Calculated properties

SiSeI2 (C2/m) by rev-vdW-DF2 → unit cell dimension b 3.601 Å, D_calc 4.666 g/cc, ⟨dNN⟩ 2.526 Å, β angle of the conventional unit cell 117.9 °
CuBiH₄ (Cmmm, orthorhombic), under 4 GPa pressure by PBE+D3(BJ) (remark: doubtful) → unit cell dimension b 6.490 Å
Ni₄Cd₃Si₃ (Pm, monoclinic) by PBEsol → unit cell dimension b 3.885 Å, c lattice constant 6.817 Å, D_calc 7.525 g/cc, ⟨dNN⟩ 2.395 Å, β angle of the conventional unit cell 90.21 °
NbTiS₄ (Pmn2₁, orthorhombic) by r2SCAN (remark: doubtful: the cells may differ in a second way, such as a distortion that only some of them made, so their differences needn't come from the stated change) → unit cell dimension b 11.19 Å, c lattice constant 6.155 Å
InCu₇O₄ (P2/m, monoclinic) by PBEsol (remark: doubtful) → unit cell dimension b 5.762 Å, c lattice constant 6.830 Å
Zn3GeO4 (Cm), at 6 GPa by PBEsol → unit cell dimension b 5.355 Å, D_calc 5.772 g/cc, ΔV/V0 -5.981 %
Sn₂GeCdO₄, two-dimensional structure by PBEsol (remark: doubtful) → unit cell dimension b 6.923 Å
Sc2In2Al3N7 (Cm), -1.5% biaxial strain in the (001) plane by PBEsol → unit cell dimension b 4.363 Å
Ag₂H₂OS (Pm, monoclinic) by PBEsol → unit cell dimension b 4.166 Å, c lattice constant 4.813 Å, D_calc 5.322 g/cc, ⟨dNN⟩ 1.544 Å, β angle of the conventional unit cell 97.35 °
LiPbAlAs₂ (Pmmm, orthorhombic) by LDA (remark: doubtful) → unit cell dimension b 4.608 Å
ZrPtPd₂Si₄ (Pm, monoclinic), under 8 GPa pressure by PBEsol → unit cell dimension b 3.865 Å, c lattice constant 6.341 Å, D_calc 8.752 g/cc, ⟨dNN⟩ 2.446 Å, average first-shell bond length around the Pd site 2.604 Å
Sn₂Ge₂SeTe₃ (Pm, monoclinic) by r2SCAN+rVV10 → unit cell dimension b 4.194 Å, c lattice constant 11.86 Å, D_calc 6.011 g/cc, ⟨dNN⟩ 2.724 Å, β angle of the conventional unit cell 90.69 °, shortest center-to-vertex distance in the Se coordination polyhedron 2.512 Å
GeSe (germanium monoselenide), two-dimensional structure by PBE (remark: doubtful) → unit cell dimension b 4.270 Å
SiO₂ (silicon dioxide) (Pna2₁, orthorhombic), +1.2% uniaxial strain parallel to [001] by PBEsol (remark: doubtful) → unit cell dimension b 7.016 Å
Mn₂STe (Pm, monoclinic) by PBEsol → unit cell dimension b 4.040 Å, c lattice constant 6.875 Å, D_calc 5.130 g/cc, ⟨dNN⟩ 2.370 Å, β angle of the conventional unit cell 104.6 °, shortest center-to-vertex distance in the Mn coordination polyhedron 2.269 Å
SrZrGaSb (Amm2, orthorhombic), +2% uniaxial strain parallel to [100] by PBE (remark: doubtful) → unit cell dimension b 4.278 Å, c lattice constant 12.02 Å, D_calc 5.804 g/cc, ⟨dNN⟩ 2.898 Å, shortest center-to-vertex distance in the Zr coordination polyhedron 2.979 Å, maximum first-shell bond length around zirconium 3.054 Å
Au2AgSn (Amm2) by r2SCAN (remark: doubtful) → unit cell dimension b 6.221 Å, c lattice constant 10.48 Å
Pd₄Ni₂Ge₃ (Amm2, orthorhombic) by PBEsol (remark: doubtful) → unit cell dimension b 11.88 Å
SnWSe₄ (P2/m, monoclinic), under 3 GPa pressure by rev-vdW-DF2 → unit cell dimension b 3.524 Å, c lattice constant 6.873 Å, D_calc 7.631 g/cc, ⟨dNN⟩ 2.564 Å, shortest center-to-vertex distance in the Sn coordination polyhedron 2.768 Å, maximum first-shell bond length around tin 2.786 Å
Ag2HfMoF12 (Cmmm) by rev-vdW-DF2 (remark: doubtful) → unit cell dimension b 7.305 Å, c lattice constant 9.541 Å
Sc2Te3 (C2/c), +2% biaxial strain in the (001) plane by PBEsol → unit cell dimension b 7.428 Å, c lattice constant 7.377 Å, D_calc 6.112 g/cc, ⟨dNN⟩ 2.907 Å, shortest center-to-vertex distance in the Sc coordination polyhedron 2.900 Å, maximum first-shell bond length around scandium 3.029 Å; vs measured: unstrained Sc2Te3 (hexagonal): density 5.29 g/cm³ (298 K)
ZnO (Cmc21) by PBE (remark: doubtful) → unit cell dimension b 5.694 Å, c lattice constant 5.304 Å
Y₆CoBr₁₀ (P1̄, triclinic), -2% uniaxial strain parallel to [100] by PBEsol (remark: doubtful: the cells may differ in a second way, such as a distortion that only some of them made, so their differences needn't come from the stated change) → unit cell dimension b 8.940 Å, c lattice constant 8.891 Å, D_calc 4.607 g/cc, ⟨dNN⟩ 2.735 Å, shortest center-to-vertex distance in the Co coordination polyhedron 2.504 Å, maximum first-shell bond length around cobalt 2.622 Å
CuSiO₃ (copper metasilicate) (Pmn2₁, orthorhombic) by PBE+D3(BJ) (remark: doubtful) → unit cell dimension b 4.477 Å
BaSrTi₂O₆ (BST50) (Pmm2, orthorhombic), under biaxial strain of -0.5% in the (100) plane by PBEsol → unit cell dimension b 7.821 Å, c lattice constant 3.961 Å
LiIrAu (Imma, orthorhombic), -3.6% uniaxial strain parallel to [100] by PBEsol (remark: doubtful) → unit cell dimension b 5.462 Å
GeS, sheet, +1.6% uniaxial strain in its plane, at right angles to a shortest lattice vector by PBEsol (remark: doubtful) → unit cell dimension b 4.073 Å
Ge₂SSe, two-dimensional structure, uniaxial strain εyy = +0.5%, y in-plane and ⊥ shortest lattice vector by PBEsol (remark: doubtful) → unit cell dimension b 4.090 Å
TlGaTi₂S₆ (Pmm2, orthorhombic), under biaxial strain of +1.6% in the (001) plane by PBEsol (remark: doubtful) → unit cell dimension b 9.567 Å, c lattice constant 4.877 Å, D_calc 4.116 g/cc, ⟨dNN⟩ 2.338 Å, shortest center-to-vertex distance in the Ti coordination polyhedron 2.135 Å, maximum first-shell bond length around titanium 2.593 Å
HgSbNI₂ (Amm2, orthorhombic) by rev-vdW-DF2 (remark: doubtful) → unit cell dimension b 10.90 Å
LiO4Cl (Cmcm) by PBEsol (remark: doubtful) → unit cell dimension b 7.203 Å
α-NaOH (Cmcm), started as Cmcm by PBE (remark: doubtful) → unit cell dimension b 11.56 Å; vs measured: b = 11.378 Å (294 K, X-ray diffraction, on the paper's own axes)